First-principles data

GdNi$_{4}$In (F$\bar{4}$3m), cell parameters taken from UNi$_{4}$In
functional: HSE06
remark: doubtful
total magnetic moment per atom: 0.91 μ_B/atom
expt.: unstrained GdNi4In (F-43m): saturation moment per atom 1.15 μB (powder, 2 K, SQUID magnetometry)

Cr$_{4}$WC$_{4}$N (R$\bar{3}$m)
functional: r2SCAN
total magnetic moment per atom: 0.89 μ_B/atom

FeMnCo$_{2}$Pt$_{8}$ (P$\bar{3}$1m), cell parameters taken from FeMnCo$_{2}$Ni$_{8}$
functional: r2SCAN
total magnetic moment per atom: 0.94 μ_B/atom

BaFeSbO6 (P312), spins alternating (0001) planes
functional: PBEsol+SOC
total magnetic moment per atom: 0.00 μ_B/atom

MgVF$_{6}$ (C2/m), (100) biaxial strain, ε = +1%
functional: r2SCAN+D3(BJ)
total magnetic moment per atom: 0.12 μ_B/atom

Co$_{3}$Pt$_{2}$Pd$_{5}$ (P4/mmm)
functional: PBEsol
total magnetic moment per atom: 0.79 μ_B/atom

Fe$_{4}$Pd$_{3}$Pt$_{2}$ (Imm2)
functional: r2SCAN
total magnetic moment per atom: 1.60 μ_B/atom

uranium diarsenide (P4/nmm)
functional: PBEsol+SOC
total magnetic moment per atom: 0.35 μ_B/atom